With PBE+D3(BJ), we obtain for TiSnS4 in P-3m1 (at 1 GPa) a lattice constant a of 3.516 Å, a lattice constant c of 11.12 Å, a density of 4.110 g/cm³, a mean distance to the nearest neighbour of 2.491 Å, a shortest distance from Sn to its first shell of neighbours of 2.538 Å and a longest distance from Sn to its first shell of neighbours of 2.538 Å.
With GGA-PBEsol, we obtain for Cu7Zn in P2/m (-2% uniaxial strain along [100]) a lattice constant a of 4.301 Å, a lattice constant b of 2.571 Å, a lattice constant c of 8.468 Å, a density of 9.225 g/cm³, a mean distance to the nearest neighbour of 2.502 Å and a shortest distance from Zn to its first shell of neighbours of 2.505 Å.
With r²SCAN, we obtain for YSc2AlN4 in Pmm2 a lattice constant a of 3.186 Å, a lattice constant b of 4.575 Å, a lattice constant c of 6.391 Å, a density of 4.667 g/cm³ and a mean distance to the nearest neighbour of 2.207 Å.
With GGA-PBE, we obtain for ordered Ba₀.₅Sr₀.₅HfO₃ in Amm2, orthorhombic a lattice constant a of 8.356 Å, a lattice constant b of 5.909 Å, a lattice constant c of 5.909 Å, a density of 7.717 g/cm³ and a mean distance to the nearest neighbour of 2.249 Å.
With GGA-PBE, we obtain for PbCdS₂ in P3m1, trigonal (under an applied pressure of 1.5 GPa) a lattice constant a of 4.199 Å, a lattice constant c of 7.755 Å, a density of 5.380 g/cm³, a mean distance to the nearest neighbour of 2.612 Å, a shortest distance from Pb to its first shell of neighbours of 2.766 Å and a longest distance from Pb to its first shell of neighbours of 3.057 Å.
With GGA-PBEsol, we obtain for hcp lutetium (under an applied pressure of 4 GPa) a lattice constant a of 3.368 Å, a lattice constant c of 5.241 Å, a density of 11.28 g/cm³, a mean distance to the nearest neighbour of 3.263 Å, a shortest distance from Lu to its first shell of neighbours of 3.263 Å and a longest distance from Lu to its first shell of neighbours of 3.368 Å. Experiment gives Lu (hexagonal, P63/mmc) at ambient pressure a = 3.51 Å and a density of 9842 kg/m³.
With GGA-PBE, we obtain for TiWO₅ in Pmc2₁, orthorhombic a lattice constant a of 3.493 Å, a lattice constant b of 5.573 Å, a lattice constant c of 11.92 Å, a density of 4.460 g/cm³ and a mean distance to the nearest neighbour of 1.818 Å.
With LDA, we obtain for Sr₂MoVO₆ in P4/mmm, tetragonal a lattice constant a of 3.858 Å, a lattice constant c of 7.685 Å, a density of 6.071 g/cm³ and a mean distance to the nearest neighbour of 2.057 Å.
With GGA-PBE, we obtain for Ta₂NbN₃ in P6̄2m, hexagonal a lattice constant a of 5.114 Å, a lattice constant c of 5.783 Å, a density of 12.60 g/cm³, a mean distance to the nearest neighbour of 2.231 Å, a shortest distance from Ta to its first shell of neighbours of 2.227 Å and a longest distance from Ta to its first shell of neighbours of 2.237 Å.
With GGA-PBEsol, we obtain for HfWN₂ in P3̄m1, trigonal a lattice constant a of 2.909 Å, a lattice constant c of 5.835 Å, a density of 15.16 g/cm³, a mean distance to the nearest neighbour of 2.208 Å, a shortest distance from W to its first shell of neighbours of 2.191 Å and a longest distance from W to its first shell of neighbours of 2.191 Å.
Calculations on MnRhAs in P-62m with r²SCAN yield a lattice constant a of 6.506 Å, a lattice constant c of 3.697 Å, a density of 8.555 g/cm³ and a mean distance to the nearest neighbour of 2.533 Å. As measured, MnRhAs (P-62m) has a = 6.482, c = 3.714 Å (diffraction).
With LDA, we obtain for Pb₄Sn₃Se₇ in R3̄m, rhombohedral (R3̄m atomic arrangement with 43% mixed pairs) a lattice constant a of 4.228 Å, a lattice constant c of 72.55 Å, a density of 7.706 g/cm³ and a mean distance to the nearest neighbour of 2.976 Å.
Calculations on GaAlBN3 in P3m1 (at 9 GPa) with r²SCAN yield a lattice constant a of 2.929 Å, a lattice constant c of 7.221 Å, a density of 4.630 g/cm³, a mean distance to the nearest neighbour of 1.714 Å, a shortest distance from B to its first shell of neighbours of 1.502 Å and a longest distance from B to its first shell of neighbours of 1.502 Å.
With GGA-PBEsol, we obtain for Ga₆P₂AsSb₃ in Pm, monoclinic (ε_biax = -2.4% in the (001) plane) a lattice constant a of 6.952 Å, a lattice constant b of 4.014 Å, a lattice constant c of 10.19 Å, a density of 5.373 g/cm³, a mean distance to the nearest neighbour of 2.437 Å and a shortest distance from P to its first shell of neighbours of 2.357 Å.
Calculations on ilmenite-type manganese metastannate with GGA-PBEsol (remark: not the ground state) yield a lattice constant a of 5.375 Å, a lattice constant c of 14.35 Å, a density of 6.149 g/cm³, a mean distance to the nearest neighbour of 2.065 Å, a shortest distance from O to its first shell of neighbours of 2.058 Å and a longest distance from O to its first shell of neighbours of 2.320 Å. Experiment gives it a = 5.359, c = 14.505 Å (diffraction).
With PBE+U, we obtain for Na₂B₂MnO₆ in R3̄, rhombohedral a lattice constant a of 4.900 Å and a lattice constant c of 16.23 Å.
With GGA-PBEsol, we obtain for ordered Hf₀.₅Zr₀.₅O₂ in P2₁/m, monoclinic a lattice constant a of 5.153 Å, a lattice constant b of 3.570 Å, a lattice constant c of 7.137 Å, a density of 8.439 g/cm³, a mean distance to the nearest neighbour of 2.064 Å and a β of the conventional cell of 90.01 °.
Calculations on ErGa₃ in Pm3̄m, cubic with GGA-PBEsol yield a lattice constant a of 4.164 Å, a density of 8.659 g/cm³, a mean distance to the nearest neighbour of 2.944 Å, a shortest distance from Ga to its first shell of neighbours of 2.944 Å and a longest distance from Ga to its first shell of neighbours of 2.944 Å. In the lab, it shows a = 4.211 Å (diffraction).
With PBE+D3(BJ), we obtain for NbWMo2S8 in Cm a lattice constant a of 11.88 Å, a lattice constant b of 3.198 Å, a lattice constant c of 11.09 Å, a density of 5.785 g/cm³, a mean distance to the nearest neighbour of 2.406 Å and a β of the conventional cell of 98.86 °.
Calculations on Ge₂SbScTe₅ in P3m1, trigonal with rev-vdW-DF2 yield a lattice constant a of 4.215 Å, a lattice constant c of 17.06 Å, a density of 6.011 g/cm³, a mean distance to the nearest neighbour of 2.932 Å, a shortest distance from Ge to its first shell of neighbours of 2.907 Å and a longest distance from Ge to its first shell of neighbours of 3.099 Å.
Calculations on AgCuHgI4 in P222 with GGA-PBE yield a lattice constant a of 6.276 Å, a lattice constant b of 6.421 Å, a lattice constant c of 6.537 Å, a density of 5.545 g/cm³, a mean distance to the nearest neighbour of 2.703 Å and a shortest distance from Cu to its first shell of neighbours of 2.635 Å.
With LDA, we obtain for ZnMnSeTe in R3̄m, rhombohedral (NSP calculation) a lattice constant a of 3.563 Å, a lattice constant c of 39.25 Å, a density of 7.547 g/cm³ and a mean distance to the nearest neighbour of 2.534 Å.
With PBE+U, we obtain for Gd₂LaNi₄P₄ in Immm, orthorhombic a lattice constant a of 3.939 Å, a lattice constant b of 3.995 Å and a lattice constant c of 23.01 Å.
Calculations on NdFeNi₄ in P6̄m2, hexagonal (uniaxial strain ∥ [0001]: -3.6%) with GGA-PBEsol yield a lattice constant a of 4.962 Å, a lattice constant c of 3.756 Å, a density of 9.018 g/cm³, a mean distance to the nearest neighbour of 2.445 Å, a shortest distance from Fe to its first shell of neighbours of 2.362 Å and a longest distance from Fe to its first shell of neighbours of 2.362 Å.